formula	symmetry	system	functional	remark	result	experiment
AgScO2	C2/m	-	HSE06	-	calculated VBM–CBM gap 3.52 eV	AgScO2 (R-3m): optical gap = 3.8 eV (powder, diffuse reflectance)
Fe7Co	Fmmm	(110) surface, 4.0 Å film	PBEsol	-	total magnetic moment per atom 2.47 μB/atom	-
Cd1 Hg2 S2 Se1	Cmc21	-	N12-SX	-	calculated minimum vertical band gap 0.804 eV	-
Co1 Cr1 Ni1 Pt1	Pmmm	-	HISS	doubtful	volume 14.1 Å3/atom	-
In4 Mg9	I4/m	Au at the Mg position (site 3 of 3), 1 in 27	HSE06	-	ΔE_sub -0.63 eV	-
Ga5Al3P6As2	Cm	Zn substituting for Al (next to 3 As and 1 P), 1 in 6	TM	doubtful: it includes the strain energy of another functional's geometry	ΔE_sub 1.23 eV	-
W2MoVS8	Imm2	-	r2SCAN+D3(BJ)	-	a 3.170 Å; cell parameter along the b axis 24.32 Å; cell length c 5.495 Å	-
Ag1 Au1 Ca1 Pd1	I-4m2	(100) face, 6.3 Å film	PBEsol	-	work function φ 3.56 eV	-
Al3 As1 Sb2	P63mc	(10-10) face, 11.0 Å film	HSE06	-	calculated minimum vertical band gap 1.336 eV	-
Al1 Co1 Mn2	F-43m	Mg at the Mn position (next to 4 Co and 4 Mn), 1 in 16	r2SCAN	doubtful: the run may have ended in a false, metastable or unconverged electronic or spin state	ΔE_sub 0.67 eV	-
Ni3 Si1	Pm-3m	vanadium at the Ni position, 1 in 24	PBEsol+DMFT	-	max. long-lived d moment (PM state) 0.710 μ_B; largest unscreened (instantaneous) d-shell local moment 1.935 μ_B	-
zinc-blende InAs	-	Hg at the In position, 1 in 16	HSE06	-	calculated largest Eg near the Fermi energy 0.225 eV; calculated highest occupied to lowest unoccupied eigenvalue gap 0.000 eV	undoped InAs (zincblende, F-43m): band gap = 0.35 eV (300 K)
Ag1 Co1	P-3m1	Cd at the Ag position, 1 in 18	PBEsol+DMFT	-	max. long-lived d moment (PM state) 1.053 μ_B; largest unscreened (instantaneous) d-shell local moment 1.697 μ_B	-
As1 Fr1 H1	C2/m	(010) face, 11.5 Å film	r2SCAN	-	ionisation energy 2.01 eV	-
Bi1 La1 Te1	Pnma	(100) face, 16.0 Å film	PBEsol	-	γ_surf 1.00 J/m²	-
Al6 Fe1 Zn2	P-62m	-	HSE06	-	D(E) averaged from about 0.4 eV below to about 0.4 eV above EF 0.299 states/eV per atom	-
Rh3 Sc1 Si7	R-3c	Pb at the Si position (9-fold site), 1 in 28	HSE06	-	ΔE_sub 2.75 eV	-
Ga2 Hf1 Zn1	P4/mmm	neutral Hf vacancy defect, 32-atom cell, from the pure elements	PBEsol	-	defect formation energy 2.00 eV	-
SrAuBi	F-43m	-	HSE06	-	calculated VBM–CBM gap 0.00 eV	-
Ir1 Sc4 Zn3	P4/mmm	neutral Zn vacancy defect (site 1 of 3), 32-atom cell	r2SCAN+rVV10+SOC	-	D(E) averaged from about 0.4 eV below to about 0.4 eV above EF 0.588 states/eV per atom	-
Al4 Cu1 Mo1	I4/mmm	Ge at the Al position, 1 in 16	BEEF-vdW	-	D(E) averaged from about 0.4 eV below to about 0.4 eV above EF 0.217 states/eV per atom	-
Ag1 O4 Ru1	C2/c	-	PBEsol+DMFT	-	max. long-lived d moment (PM state) 0.235 μ_B; largest unscreened (instantaneous) d-shell local moment 1.673 μ_B	-
TiCo8	I4/mmm	neutral Ti-on-Co antisite (next to 10 Co and 2 Ti), 27-atom cell, Ti-rich	r2SCAN	doubtful	defect formation energy -0.07 eV	-
Mg2 S7 Se1 Zn6	Cm	neutral Mg vacancy defect (site 2 of 2), 32-atom cell	HSE06	-	calculated largest Eg near the Fermi energy 2.553 eV; total spin moment per cell 2 μ_B; largest on-site spin moment 0.412 μ_B	-
fluorite-type PtAl2	Fm-3m	Li substituting for Al, 1 in 16	r2SCAN+rVV10	doubtful: it includes the strain energy of another functional's geometry	ΔE_sub 0.98 eV	-
As1 Fe5	Cmmm	(010) face, 17.8 Å film	LDA	doubtful: it includes the strain energy of another functional's geometry	γ_surf 3.57 J/m²	-
Ga1 Hf2 N1	P63/mmc	(10-10) face, 5.5 Å film	HSE12	doubtful: it includes the strain energy of another functional's geometry	γ_surf 2.17 J/m²	-
In1 Se2	C2/m	-	r2SCAN+D3(BJ)	-	volume 26.2 Å3/atom	-
Ag1 Al1 Cd2 O4	I-42m	(100) face, 5.1 Å film	HSE06	-	ionisation energy 7.03 eV	-
Ru1 V5	Cmmm	-	PET-OMAD-S (machine-learned potential)	-	K0 199 GPa	-
Fe1 Pd1 Rh1	P4/nmm	(100) face, 4.0 Å film	PBEsol+DMFT	-	max. long-lived d moment (PM state) 2.890 μ_B; largest unscreened (instantaneous) d-shell local moment 3.046 μ_B	-
Ge1 Ta1 V1	Pnma	Zr at the vanadium position, 12.5% Zr	vdW-DF2	-	D(E) averaged from about 0.4 eV below to about 0.4 eV above EF 0.456 states/eV per atom	-